When Cu2ZnSnS4 (copper zinc tin sulphide) (Pmn21) is calculated with HSE06, the computed electronic band gap is 1.4 eV. We ran r2SCAN on K3NbO8 (I-42m) and found that its computed electronic band gap is 3.3 eV. When La2YO2 (I4/mmm) (+2.4% uniaxial strain along [100]) is calculated with HSE06, the computed electronic band gap is 0.0 eV. We ran HSE03+SOC on Hf4Ni3Zn (P4/mmm) and found that its computed electronic band gap is 0.0 eV. We ran TM on Ti2VSnSe8 (P3m1) and found that its computed electronic band gap is 0.0 eV. We ran r2SCAN on Mg3Y3Au2Cu (P-62m) ((11-20) biaxial strain, ε∥ = +2.4%, ε⊥ = 0) and found that its computed electronic band gap is 0.0 eV. We ran HSE06 on Nb2VMo (P4/mmm) and found that its computed electronic band gap is 0.0 eV. When Cs2AuSb (Cmcm) is calculated with GW (G₀W₀@PBEsol), the computed electronic band gap is 1.8 eV. We ran HSE06+D3(BJ) on C8H6BrN3O2 (P-1) ((001) in-plane biaxial strain of +1.2%) and found that its computed electronic band gap is 3.8 eV. When Mn3Co4Ge (Fmmm) is calculated with PBEsol+DMFT, the computed electronic band gap is 0.0 eV. We ran HSE06 on Ti3V3MoNi (R-3) and found that its computed electronic band gap is 0.0 eV. We ran LDA on NpRu2 (Fd-3m) and found that its computed electronic band gap is 0.0 eV. We ran HSE06 on LaY2ScP4 (Imma) and found that its computed electronic band gap is 0.0 eV. When YGaGe (P63/mmc) (fixed YSiGe cell) is calculated with PBEsol, the computed electronic band gap is 0.0 eV. When NaNdSe2 (R-3m) is calculated with MS1, the computed electronic band gap is 1.3 eV. We ran PBEsol on Cu2HfTe3 (C2/m) (-3.6% uniaxial strain along [100]) and found that its computed electronic band gap is 0.0 eV. We ran vdW-DF3-opt1 on CsNa2Sb (R3m) (remark: doubtful: the gap is so narrow that the bands may be crossed or inverted) and found that its computed electronic band gap is 0.1 eV. When CrNi6Al (P4/mmm) (fixed CrNi6Sn cell) is calculated with PBEsol, the computed electronic band gap is 0.0 eV. We ran HISS on cubic perovskite BaMoO3 (Pm-3m) and found that its computed electronic band gap is 0.0 eV. When a two-dimensional (2D) nanosheet of UNI is calculated with PBEsol+SOC (remark: doubtful: so small a gap may close between the k-points), the computed electronic band gap is 0.0 eV. When InGa4P2As3 (Imm2) is calculated with HSE06, the computed electronic band gap is 1.5 eV. We ran DSH on BaNaAlF6 (P312) (under 1.5 GPa) and found that its computed electronic band gap is 13.1 eV. We ran HISS on SmMn2Ge2 (I4/mmm) and found that its computed electronic band gap is 0.0 eV. When CaC2 (I4/mmm) is calculated with PBEsol, the computed electronic band gap is 1.1 eV. Measurements on Lu2Si2O7 (C2/m) at ambient pressure find an optical gap of 7.15 eV (10 K, exciton peak in synchrotron VUV luminescence excitation). We ran r2SCAN0 on Lu2Si2O7 (lutetium disilicate) (C2/m) (under 3 GPa) and found that its computed electronic band gap is 7.6 eV. When TaNb2Mn3 (I4/mmm) is calculated with BEEF-vdW, the computed electronic band gap is 0.0 eV. When Nb6Cr2Sn (Imm2) ((001) in-plane biaxial strain of +1.5%) is calculated with PBEsol, the computed electronic band gap is 0.0 eV. We ran r2SCAN on Pt3ZnSb2 (Cmcm) and found that its computed electronic band gap is 0.0 eV. When TaNb2VN4 (Pmm2) ((001) in-plane biaxial strain of +3%) is calculated with PBEsol, the computed electronic band gap is 0.0 eV. We ran r2SCAN+rVV10 on Ba4Ni (Pm-3m) and found that its computed electronic band gap is 0.0 eV. When Zr2SnS6 (P-3m1) ((0001) in-plane biaxial strain of -3.6%) is calculated with CAM-B3LYP, the computed electronic band gap is 4.0 eV. When C4HN5 (P21/c) ((010) in-plane biaxial strain of +2.4%) is calculated with HSE06+D3(BJ), the computed electronic band gap is 5.3 eV.